Simulation summary

* Ba6PtAs2N (P21/c): r²SCAN+rVV10 As-site V<sub>zz</sub> -3.35 ×10²¹ V/m², EFG asymmetry (As) 0.48, absolute value of the nuclear quadrupole coupling constant of arsenic 25.2 MHz, highest pure quadrupole resonance frequency of arsenic 13.1 MHz, N-site V<sub>zz</sub> 1.01 ×10²¹ V/m², EFG asymmetry (N) 0.88
* Mg2Cd3Se5 (I-4m2): r²SCAN+rVV10 Mg-site V<sub>zz</sub> 0.27 ×10²¹ V/m², EFG asymmetry (Mg) 0.01, absolute value of the nuclear quadrupole coupling constant of magnesium 1.31 MHz, highest pure quadrupole resonance frequency of magnesium 0.393 MHz
* rhombohedral Ba<sub>3</sub>LiO<sub>6</sub>Pt (R-3c): r2SCAN Li-site V<sub>zz</sub> -0.10 ×10²¹ V/m², EFG asymmetry (Li) 0.00, absolute value of the nuclear quadrupole coupling constant of lithium 0.096 MHz, highest pure quadrupole resonance frequency of lithium 0.048 MHz, Ba-site V<sub>zz</sub> 11.0 ×10²¹ V/m², EFG asymmetry (Ba) 0.69
* ZrNiZn4 (Pmma): r2SCAN Zr-site V<sub>zz</sub> -2.14 ×10²¹ V/m², EFG asymmetry (Zr) 0.63, absolute value of the nuclear quadrupole coupling constant of zirconium 9.09 MHz, highest pure quadrupole resonance frequency of zirconium 2.56 MHz, Ni-site V<sub>zz</sub> 3.82 ×10²¹ V/m², EFG asymmetry (Ni) 0.54
* monoclinic MoO<sub>7</sub>P<sub>2</sub> (P2<sub>1</sub>): r²SCAN+U Mo-site V<sub>zz</sub> -12.6 ×10²¹ V/m², EFG asymmetry (Mo) 0.08, absolute value of the nuclear quadrupole coupling constant of molybdenum 6.72 MHz, highest pure quadrupole resonance frequency of molybdenum 2.01 MHz
* PbSn3Te4 (Cmmm): r²SCAN+rVV10 Pb-site V<sub>zz</sub> 0.59 ×10²¹ V/m², EFG asymmetry (Pb) 0.28
* monoclinic GeNaSe<sub>3</sub>V (P2<sub>1</sub>/m): r²SCAN+rVV10 Na-site V<sub>zz</sub> -0.62 ×10²¹ V/m², EFG asymmetry (Na) 0.74, absolute value of the nuclear quadrupole coupling constant of sodium 1.57 MHz, highest pure quadrupole resonance frequency of sodium 0.852 MHz, Ge-site V<sub>zz</sub> -8.57 ×10²¹ V/m², EFG asymmetry (Ge) 0.05
* orthorhombic Cl<sub>2</sub>FeH<sub>2</sub> (Cccm): r²SCAN+U+rVV10 Cl-site V<sub>zz</sub> 8.29 ×10²¹ V/m², EFG asymmetry (Cl) 0.97, absolute value of the nuclear quadrupole coupling constant of chlorine 16.4 MHz, highest pure quadrupole resonance frequency of chlorine 9.39 MHz
* tetragonal Al<sub>5</sub>Co<sub>4</sub>Ta (P4/mmm): r2SCAN Ta-site V<sub>zz</sub> 16.8 ×10²¹ V/m², EFG asymmetry (Ta) 0.04, absolute value of the nuclear quadrupole coupling constant of tantalum 1285 MHz, highest pure quadrupole resonance frequency of tantalum 275 MHz
* monoclinic I<sub>6</sub>KNa<sub>5</sub> (C2/m): r²SCAN+rVV10 K-site V<sub>zz</sub> 0.157 ×10²¹ V/m², EFG asymmetry (K) 0.56, absolute value of the nuclear quadrupole coupling constant of potassium 0.229 MHz, highest pure quadrupole resonance frequency of potassium 0.120 MHz
* orthorhombic Bi<sub>3</sub>La<sub>2</sub>Sn<sub>3</sub> (Pmmm): r²SCAN+rVV10 La-site V<sub>zz</sub> 2.40 ×10²¹ V/m², EFG asymmetry (La) 0.38, absolute value of the nuclear quadrupole coupling constant of lanthanum 12.0 MHz, highest pure quadrupole resonance frequency of lanthanum 2.53 MHz
* monoclinic RuSiY<sub>2</sub> (P2<sub>1</sub>/m): r2SCAN Ru-site V<sub>zz</sub> -10.2 ×10²¹ V/m², EFG asymmetry (Ru) 0.65, absolute value of the nuclear quadrupole coupling constant of ruthenium 113 MHz, highest pure quadrupole resonance frequency of ruthenium 31.7 MHz, Si-site V<sub>zz</sub> 0.71 ×10²¹ V/m², EFG asymmetry (Si) 0.88
* rhombohedral AgMnTe<sub>3</sub> (R-3): r²SCAN+rVV10 Ag-site V<sub>zz</sub> 2.83 ×10²¹ V/m², EFG asymmetry (Ag) 0.00, Mn-site V<sub>zz</sub> 1.10 ×10²¹ V/m², EFG asymmetry (Mn) 0.00, absolute value of the nuclear quadrupole coupling constant of manganese 8.78 MHz, highest pure quadrupole resonance frequency of manganese 2.64 MHz
* hexagonal CuSiYb (P6<sub>3</sub>/mmc): r2SCAN Cu-site V<sub>zz</sub> 5.42 ×10²¹ V/m², EFG asymmetry (Cu) 0.00, absolute value of the nuclear quadrupole coupling constant of copper 28.8 MHz, highest pure quadrupole resonance frequency of copper 14.4 MHz, Si-site V<sub>zz</sub> 0.21 ×10²¹ V/m², EFG asymmetry (Si) 0.00
* monoclinic AlPt<sub>2</sub>Y<sub>2</sub> (C2/c): r2SCAN Y-site V<sub>zz</sub> 5.42 ×10²¹ V/m², EFG asymmetry (Y) 0.71, Al-site V<sub>zz</sub> -1.64 ×10²¹ V/m², EFG asymmetry (Al) 0.36, absolute value of the nuclear quadrupole coupling constant of aluminum 5.83 MHz, highest pure quadrupole resonance frequency of aluminum 1.71 MHz
* orthorhombic Cs<sub>2</sub>Pt<sub>3</sub>S<sub>4</sub> (Fmmm): r²SCAN+rVV10 Cs-site V<sub>zz</sub> -5.65 ×10²¹ V/m², EFG asymmetry (Cs) 0.16, absolute value of the nuclear quadrupole coupling constant of cesium 0.469 MHz, highest pure quadrupole resonance frequency of cesium 0.100 MHz, S-site V<sub>zz</sub> -4.00 ×10²¹ V/m², EFG asymmetry (S) 0.11
* orthorhombic InPdRhZn (Pmmm): r2SCAN Zn-site V<sub>zz</sub> 2.45 ×10²¹ V/m², EFG asymmetry (Zn) 0.56, absolute value of the nuclear quadrupole coupling constant of zinc 7.22 MHz, highest pure quadrupole resonance frequency of zinc 2.05 MHz, In-site V<sub>zz</sub> 5.80 ×10²¹ V/m², EFG asymmetry (In) 0.06
* SrRh2Zn3 (Cmcm): r2SCAN Sr-site V<sub>zz</sub> -7.17 ×10²¹ V/m², EFG asymmetry (Sr) 0.69, absolute value of the nuclear quadrupole coupling constant of strontium 52.9 MHz, highest pure quadrupole resonance frequency of strontium 8.47 MHz, Rh-site V<sub>zz</sub> -12.9 ×10²¹ V/m², EFG asymmetry (Rh) 0.14
* ZrAsH (P-6m2): r2SCAN Zr-site V<sub>zz</sub> -1.07 ×10²¹ V/m², EFG asymmetry (Zr) 0.00, absolute value of the nuclear quadrupole coupling constant of zirconium 4.55 MHz, highest pure quadrupole resonance frequency of zirconium 1.36 MHz, As-site V<sub>zz</sub> 1.45 ×10²¹ V/m², EFG asymmetry (As) 0.00
* PdCu2Zn (P4/mmm): r2SCAN Pd-site V<sub>zz</sub> -4.25 ×10²¹ V/m², EFG asymmetry (Pd) 0.00, absolute value of the nuclear quadrupole coupling constant of palladium 67.8 MHz, highest pure quadrupole resonance frequency of palladium 20.3 MHz, Cu-site V<sub>zz</sub> 3.55 ×10²¹ V/m², EFG asymmetry (Cu) 0.64
* monoclinic CrCuH<sub>12</sub>N<sub>4</sub>O<sub>4</sub> (C2/c): r²SCAN+U+rVV10 Cu-site V<sub>zz</sub> -8.89 ×10²¹ V/m², EFG asymmetry (Cu) 0.01, absolute value of the nuclear quadrupole coupling constant of copper 47.3 MHz, highest pure quadrupole resonance frequency of copper 23.6 MHz, Cr-site V<sub>zz</sub> -0.55 ×10²¹ V/m², EFG asymmetry (Cr) 0.67
* CsKPdF6 (P3m1): r2SCAN Cs-site V<sub>zz</sub> 3.78 ×10²¹ V/m², EFG asymmetry (Cs) 0.00, absolute value of the nuclear quadrupole coupling constant of cesium 0.313 MHz, highest pure quadrupole resonance frequency of cesium 0.067 MHz, K-site V<sub>zz</sub> 0.38 ×10²¹ V/m², EFG asymmetry (K) 0.00
* tetragonal AuBiCa<sub>2</sub> (P4/mmm): r²SCAN+rVV10 Ca-site V<sub>zz</sub> -0.54 ×10²¹ V/m², EFG asymmetry (Ca) 0.71, absolute value of the nuclear quadrupole coupling constant of calcium 0.532 MHz, highest pure quadrupole resonance frequency of calcium 0.108 MHz, Bi-site V<sub>zz</sub> 17.3 ×10²¹ V/m², EFG asymmetry (Bi) 0.00
* tetragonal CaInRh<sub>2</sub> (P4/mmm): r2SCAN Ca-site V<sub>zz</sub> 1.60 ×10²¹ V/m², EFG asymmetry (Ca) 0.00, absolute value of the nuclear quadrupole coupling constant of calcium 1.58 MHz, highest pure quadrupole resonance frequency of calcium 0.339 MHz, Rh-site V<sub>zz</sub> -2.71 ×10²¹ V/m², EFG asymmetry (Rh) 0.88
* tetragonal Ac<sub>4</sub>CdMg<sub>3</sub> (P4/mmm): r2SCAN Cd-site V<sub>zz</sub> -2.30 ×10²¹ V/m², EFG asymmetry (Cd) 0.00
* triclinic C<sub>10</sub>H<sub>16</sub>I<sub>2</sub>N<sub>4</sub>S<sub>2</sub>Zn (P-1): r²SCAN+rVV10 Zn-site V<sub>zz</sub> 3.49 ×10²¹ V/m², EFG asymmetry (Zn) 0.20, absolute value of the nuclear quadrupole coupling constant of zinc 10.3 MHz, highest pure quadrupole resonance frequency of zinc 3.07 MHz
* tetragonal Au<sub>2</sub>Zn (I4/mmm): r2SCAN Zn-site V<sub>zz</sub> -0.45 ×10²¹ V/m², EFG asymmetry (Zn) 0.00, absolute value of the nuclear quadrupole coupling constant of zinc 1.33 MHz, highest pure quadrupole resonance frequency of zinc 0.399 MHz
* Ti2Rh2Zn (Immm): r2SCAN Ti-site V<sub>zz</sub> -0.82 ×10²¹ V/m², EFG asymmetry (Ti) 0.19, absolute value of the nuclear quadrupole coupling constant of titanium 4.87 MHz, highest pure quadrupole resonance frequency of titanium 1.04 MHz, Rh-site V<sub>zz</sub> 15.1 ×10²¹ V/m², EFG asymmetry (Rh) 0.21
* ferroelectric LiNbO<sub>3</sub> (R3c): r2SCAN Li-site V<sub>zz</sub> 0.057 ×10²¹ V/m², EFG asymmetry (Li) 0.00, absolute value of the nuclear quadrupole coupling constant of lithium 0.055 MHz, highest pure quadrupole resonance frequency of lithium 0.028 MHz, Nb-site V<sub>zz</sub> 3.26 ×10²¹ V/m², EFG asymmetry (Nb) 0.00; vs measured: quadrupole coupling = 0.0552 MHz (for Li, for ⁷Li)
* tetragonal CrFe<sub>3</sub>Pt<sub>12</sub> (P4/mmm): r2SCAN Cr-site V<sub>zz</sub> -1.28 ×10²¹ V/m², EFG asymmetry (Cr) 0.00, absolute value of the nuclear quadrupole coupling constant of chromium 4.63 MHz, highest pure quadrupole resonance frequency of chromium 2.32 MHz
* triclinic AgLaO<sub>8</sub>S<sub>2</sub> (P-1): r2SCAN Ag-site V<sub>zz</sub> 3.78 ×10²¹ V/m², EFG asymmetry (Ag) 0.41, La-site V<sub>zz</sub> -3.15 ×10²¹ V/m², EFG asymmetry (La) 0.42, absolute value of the nuclear quadrupole coupling constant of lanthanum 15.7 MHz, highest pure quadrupole resonance frequency of lanthanum 3.30 MHz
* orthorhombic CCo<sub>2</sub>GaSc (Cmcm): r2SCAN Sc-site V<sub>zz</sub> -0.82 ×10²¹ V/m², EFG asymmetry (Sc) 0.67, absolute value of the nuclear quadrupole coupling constant of scandium 4.34 MHz, highest pure quadrupole resonance frequency of scandium 0.885 MHz, Co-site V<sub>zz</sub> 5.18 ×10²¹ V/m², EFG asymmetry (Co) 0.65